Computed values

| Crystal | Space group | Case | Theory | Volume [Å³ per atom] | experiment |
|---|---|---|---|---|---|
| tetragonal Sr$_2$FeTcO$_6$ | I4/m, tetragonal | - | r2SCAN+U | 12 | - |
| Fe4Co2NiIr | P4/mmm | - | DFT (r2SCAN) | 12 | - |
| rhombohedral Cr$_3$Ga | R-3m, rhombohedral | - | r2SCAN+rVV10 | 13 | Cr3Ga (Pm-3n): volume = 12.58 Å³/atom (diffraction) |
| hexagonal ScFe$_2$Co$_3$ | P6/mmm, hexagonal | - | DFT (r2SCAN) | 13 | - |
| orthorhombic CuF$_4$ | Cmce, orthorhombic | - | DFT (r2SCAN) | 12 | - |
| rhombohedral Ba$_3$Pt | R-3, rhombohedral | - | hybrid DFT (HSE06) | 53 | - |
| orthorhombic CsRbO | Pnma, orthorhombic | - | DFT (r2SCAN) | 26 | - |
| Mn2PtO6 | C2/m | - | DFT (LDA) | 10 | - |
| cubic CsRhBr$_3$ | Pm-3m, cubic | no spin | DFT (r2SCAN) | 28 | - |
| Be2MnO3 | Pbca | - | r2SCAN+U+rVV10 | 9 | - |
| hexagonal perovskite Ba$_3$Fe$_2$TeO$_9$ | - | - | r2SCAN+U | 14 | - |
| Li3PdF5 | Cmcm | - | DFT (r2SCAN) | 10 | - |
| hexagonal Cs$_2$RbI$_3$ | P6$_3$/mcm, hexagonal | - | HSEsol | 54 | - |
| trigonal ZrBr | P-3m1, trigonal | - | DFT-PBE | 28 | ZrBr (R-3m): volume = 24.86 Å³/atom (diffraction) |
| Li2BeS2 | P-4m2 | - | DFT-PBE | 15 | - |
| orthorhombic LiMgN | - | - | r2SCAN+rVV10 | 10 | - |